ErO2Rb in R-3m by r2SCAN meta-GGA -> atomic volume 16.6 Å3/atom [measured: volume 16.66 Å³/atom (diffraction)]
B4ThY in P6/mmm by r2SCAN meta-GGA -> atomic volume 12.8 Å3/atom
Rb2MgNiF6 in P4/mmm by r²SCAN+U -> atomic volume 13.5 Å3/atom
VBr3 in C2/m by r²SCAN+rVV10 -> atomic volume 27.4 Å3/atom
pyrite-type NiS2 in Pa-3 by r2SCAN meta-GGA -> atomic volume 15.4 Å3/atom [measured: volume 15.33 Å³/atom (diffraction)]
F6MnSn2 in C2/c by r²SCAN+U -> atomic volume 22.8 Å3/atom
Ca2Pt2Hg in Immm by r2SCAN meta-GGA -> atomic volume 22.3 Å3/atom
AsMoNb in Pnma by DFT (PBE) -> atomic volume 16.3 Å3/atom
CaO6Pb2U in P21/c by r²SCAN+rVV10 -> atomic volume 15.3 Å3/atom
BaF4Zn in I41/a by r2SCAN meta-GGA -> atomic volume 16.6 Å3/atom [measured: BaF4Zn (Cmc21): volume 14.87 Å³/atom (200 K, diffraction)]
BiI6Li2Y in P21/m by r²SCAN+D4 -> atomic volume 36.7 Å3/atom
O2Si in I4/mcm by r²SCAN+rVV10 -> atomic volume 12.3 Å3/atom [measured: O2Si (P3221): volume 12.55 Å³/atom (diffraction)]
Co2O5Sr2 in Pbam by r²SCAN+U -> atomic volume 12.6 Å3/atom [measured: Co2O5Sr2 (Ima2): volume 13.36 Å³/atom (diffraction)]
ordered Rb3I1.5Cl0.5 in R-3c by r²SCAN+rVV10 -> atomic volume 49.4 Å3/atom
AgFeO3 in Pm-3m by r2SCAN meta-GGA -> atomic volume 10.4 Å3/atom
KMn2P2 in P-3m1 by r2SCAN meta-GGA -> atomic volume 21.7 Å3/atom